{"formula": "LaCrF6", "sg": "R-3m", "xc": "r²SCAN+U", "minimum chromium–fluorine bond distance d_min [angstrom]": 1.90, "minimum lanthanum–fluorine bond distance d_min [angstrom]": 2.58}
{"formula": "hexagonal Sr3NbN3", "sg": "P63/m", "xc": "r2SCAN meta-GGA", "average Bader volume of Sr [Å3]": 20.1, "average Bader volume of Nb [Å3]": 22.1, "average Bader volume of N [Å3]": 21.9}
{"formula": "orthorhombic Mg5Pt6In", "sg": "Immm", "xc": "r2SCAN meta-GGA", "DOS at the Fermi level [per eV per atom]": 0.19}
{"formula": "trigonal SnB2O3F2", "sg": "P31m", "xc": "GW (G0W0@r²SCAN)", "calculated minimum direct band gap [eV]": 7.49, "quasiparticle residue at the top of the valence band": 0.82, "quasi-particle pole strength at the conduction band bottom": 0.85, "calculated band gap with SOC [eV]": 7.22, "calculated SOC-corrected minimum direct gap [eV]": 7.43, "experiment": "band gap = 5.1 eV (powder, UV-vis reflectance)"}
{"formula": "full-Heusler Rh2FeSn", "sg": "Fm-3m", "xc": "HSE06 hybrid DFT", "calculated E_gap [eV]": 0.00}
{"formula": "Ca7SCl12", "sg": "R-3", "xc": "r²SCAN+rVV10", "effective mass of electrons in the (001) plane [m0]": 0.93, "conduction-band effective mass along c [m0]": 1.1}
{"formula": "α-Cu(NO3)2", "xc": "r2SCAN meta-GGA", "stiffness matrix element C44 [GPa]": 17.0, "stiffness matrix element C55 [GPa]": 8.6, "stiffness matrix element C66 [GPa]": 4.6}
{"formula": "triclinic Zn3In2O6", "sg": "P1", "xc": "r²SCAN shifted to the HSE06 gap", "calculated absorption onset energy minus bandgap [eV]": 0.05, "threshold energy for direct absorption of 10 per micrometer [eV]": 3.62, "coefficient of direct absorption for 589 nm light [per μm]": 0.00, "limiting efficiency of a 0.5-micrometre-thick solar cell based on the direct absorption spectrum [%]": 12.3}
{"formula": "CsTlPu2Cl8", "sg": "P2/m", "xc": "r²SCAN+U", "minimum plutonium–chlorine bond distance d_min [angstrom]": 2.67, "minimum thallium–chlorine bond distance d_min [angstrom]": 3.18, "minimum cesium–chlorine bond distance d_min [angstrom]": 3.36}
{"formula": "monoclinic Fr2Mg2Po3", "sg": "C2/m", "xc": "HSE06 hybrid DFT", "calculated minimum direct band gap [eV]": 1.42, "calculated band gap with SOC [eV]": 0.91, "calculated SOC-corrected minimum direct gap [eV]": 0.92}
{"formula": "tetragonal Y5Co2Pd", "sg": "I4/mcm", "xc": "r2SCAN meta-GGA", "magnetic moment [μ_B/atom]": 0.00}
{"formula": "KH2PO4", "sg": "Cc", "xc": "r2SCAN meta-GGA", "r2SCAN band gap without spin-orbit coupling [eV]": 6.07, "experiment": "KH2PO4 (I-42d): band gap = 6.95 eV (298 K)"}
{"formula": "orthorhombic ScZnIn2", "sg": "Cmcm", "xc": "r2SCAN meta-GGA", "number of 5p electrons per indium atom in filled states": 2.5, "occupied In 5p band center relative to the Fermi level [eV]": -3.30}
{"formula": "monoclinic AgCuMgF6", "sg": "C2/c", "xc": "r²SCAN+U", "Bader partial charge averaged over Ag sites [e]": 1.31, "Bader partial charge averaged over Cu sites [e]": 1.45, "Bader partial charge averaged over Mg sites [e]": 1.79, "Bader partial charge averaged over F sites [e]": -0.76}
{"formula": "Sr2MgAg4Zn3", "sg": "P-4m2", "xc": "r2SCAN meta-GGA", "average Bader volume of Sr [Å3]": 20.3, "average Bader volume of Mg [Å3]": 8.7, "average Bader volume of Ag [Å3]": 28.2, "average Bader volume of Zn [Å3]": 20.5}
{"formula": "Rb6Mn3Br14", "sg": "P3", "xc": "r²SCAN+U+rVV10", "minimum manganese–bromine bond distance d_min [angstrom]": 2.49, "minimum rubidium–bromine bond distance d_min [angstrom]": 3.34}